Calculated properties

Calculations on B3 beryllium selenide (at 12 GPa) with PET-OMAD-S (machine-learned potential) yield a shear modulus (Hill average) of 58.59 GPa, a Young's modulus (Hill average) of 151.7 GPa, an elastic constant C11 of 174.8 GPa, an elastic constant C12 of 97.25 GPa, an elastic constant C44 of 77.29 GPa and a Poisson's ratio (Hill average) of 0.295.
Calculations on B2 TiFe with PET-OMAD-S (machine-learned potential) yield a shear modulus (Hill average) of 88.77 GPa, a Young's modulus (Hill average) of 229.7 GPa, an elastic constant C11 of 341.5 GPa, an elastic constant C12 of 107.7 GPa, an elastic constant C44 of 73.76 GPa and a highest zone-centre vibration of the computed cell of 301.7 cm⁻¹. As measured, it has a C11 of 310 GPa (B2 (CsCl type), ultrasonic resonance and velocity), a C12 of 86 GPa (B2 (CsCl type), ultrasonic resonance and velocity) and a C44 of 74.9 GPa (B2 (CsCl type), ultrasonic resonance and velocity).
With PET-OMAD-S (machine-learned potential), we obtain for AlB2-type NbB2 (P6/mmm) a shear modulus (Hill average) of 184.1 GPa, a Young's modulus (Hill average) of 444.4 GPa, an elastic constant C11 of 523.2 GPa, an elastic constant C12 of 99.29 GPa, an elastic constant C13 of 175.4 GPa and an elastic constant C33 of 344.5 GPa. Experiment gives it a Young's modulus of 637 GPa (ε, AlB2 type).
With DFT-PBEsol, we obtain for SrGaSnH (P3m1) a shear modulus (Hill average) of 33.71 GPa, a Young's modulus (Hill average) of 80.58 GPa, an elastic constant C11 of 117.1 GPa, an elastic constant C12 of 29.59 GPa and an elastic constant C13 of 20.23 GPa.
Calculations on Pd (palladium) (Fm-3m) with MACE-MPA-0 (machine-learned potential) yield a shear modulus (Hill average) of 46.28 GPa, a Young's modulus (Hill average) of 125.1 GPa, an elastic constant C11 of 170.7 GPa, an elastic constant C12 of 125.5 GPa, an elastic constant C44 of 74.48 GPa and a Poisson's ratio (Hill average) of 0.352. Measurements on it find a shear modulus of 48 GPa (polycrystal, 298 K), a Young's modulus of 113 GPa (fcc), a C11 of 227 GPa (cubic, single crystal, 298 K, adiabatic), a C12 of 176.04 GPa (single crystal, 300 K), a C44 of 71.73 GPa (single crystal, 300 K) and a Poisson's ratio of 0.39 (fcc, 298 K, annealed).
With DFT-PBEsol, we obtain for K3LiF4 (Pm-3m) a shear modulus (Hill average) of 20.43 GPa, a Young's modulus (Hill average) of 51.90 GPa, a highest zone-centre vibration of the computed cell of 268.7 cm⁻¹, a Poisson's ratio (Hill average) of 0.270, a longitudinal speed of sound in a polycrystal of 5.130 km/s and a transverse speed of sound in a polycrystal of 2.878 km/s.
With DFT-PBEsol, we obtain for Sc3AlN4 (I4/mmm) a shear modulus (Hill average) of 166.0 GPa, a Young's modulus (Hill average) of 397.6 GPa, an elastic constant C11 of 408.0 GPa, an elastic constant C12 of 111.6 GPa and an elastic constant C13 of 126.0 GPa.
Calculations on BaCaS2 (P4/mmm) with DFT-PBEsol yield a shear modulus (Hill average) of 30.72 GPa, a Young's modulus (Hill average) of 77.02 GPa, a highest zone-centre vibration of the computed cell of 246.7 cm⁻¹, an energy of mixing from CaS and BaS in the Fm-3m structure of 119.0 meV/atom, a Poisson's ratio (Hill average) of 0.254 and a longitudinal speed of sound in a polycrystal of 5.067 km/s.